Sn₂SSe₃ in P-3m1, at 1.5 GPa / PBE+D3(BJ) / volume: 23.6 Å³ per atom
Al₂NP in P3m1 / GGA-PBE / volume: 15.3 Å³ per atom
CdHfCl6 in R-3m / rev-vdW-DF2 (remark: doubtful) / volume: 34.4 Å³ per atom
TiTaMo₆ in P4/mmm, at 1.5 GPa / rSCAN / volume: 15.8 Å³ per atom
YAlSe₃ in R-3c / PET-OMat-S+D3(BJ) (machine-learned potential) / volume: 22.3 Å³ per atom
IrPt in R-3m / r2SCAN meta-GGA / volume: 14.8 Å³ per atom
Ti2SiTe6 in C2/m / rev-vdW-DF2 / volume: 28.1 Å³ per atom
InN in P6₃/mmc / PET-OMAD-S (machine-learned potential) / volume: 13.0 Å³ per atom [experimental value: InN (P63mc): volume = 15.39 Å³/atom (diffraction)]
ZrNbN₂ in P3m1 / GGA-PBE / volume: 11.4 Å³ per atom
NbReGe₂Si₂ in Cm, -0.5% biaxial strain in the (001) plane / GGA-PBEsol / volume: 14.3 Å³ per atom
LiCuS₂ in Pnnm, -3% biaxial strain in the (010) plane / GGA-PBEsol / volume: 15.5 Å³ per atom
Pb₂TiTaO₆ in P4/mmm, -0.5% uniaxial strain along [100] / SevenNet-l3i5 (machine-learned potential) / volume: 13.2 Å³ per atom
ScGaN₂ in R-3m / PET-OMat-S (machine-learned potential) / volume: 10.7 Å³ per atom
T2-phase NaNbO₃ / SevenNet-0 (machine-learned potential) / volume: 12.5 Å³ per atom [experimental value: NaNbO3 (Pbcm): volume = 11.92 Å³/atom (diffraction)]
LaCuOSe in P4/nmm, -1% biaxial strain in the (001) plane / GGA-PBE / volume: 18.2 Å³ per atom [experimental value: unstrained LaCuOSe (P4/nmm): volume = 18.19 Å³/atom (diffraction)]
HfV₃Si₈ in Amm2, -1.5% uniaxial strain along [001] / GGA-PBEsol / volume: 13.4 Å³ per atom
Re₂RuPtSi₂ in Pmn2₁, +0.8% biaxial strain in the (010) plane / GGA-PBEsol / volume: 13.7 Å³ per atom
PbSiC₂ in P-4m2 / PET-OMAD-S (machine-learned potential) / volume: 13.8 Å³ per atom
perovskite-type YRh₃B in Pm-3m / PET-OMat-S (machine-learned potential) / volume: 14.8 Å³ per atom [experimental value: volume = 14.44 Å³/atom (diffraction)]
CaMgAsBr in Pmm2 / GGA-PBEsol / volume: 31.6 Å³ per atom
In2GaP2Sb in P3m1 / DFT-LDA / volume: 25.8 Å³ per atom
Ti₂Ta₂Ru₅Ni in P4mm / GGA-PBEsol / volume: 14.3 Å³ per atom
LaTaO4 in P2/c, -1% uniaxial strain along [001] / r2SCAN+rVV10 / volume: 13.6 Å³ per atom [experimental value: unstrained LaTaO4 (Cmc21): volume = 13.72 Å³/atom (diffraction)]
TiWAl₆ in P4/mmm, -1.6% biaxial strain in the (001) plane / GGA-PBE / volume: 15.0 Å³ per atom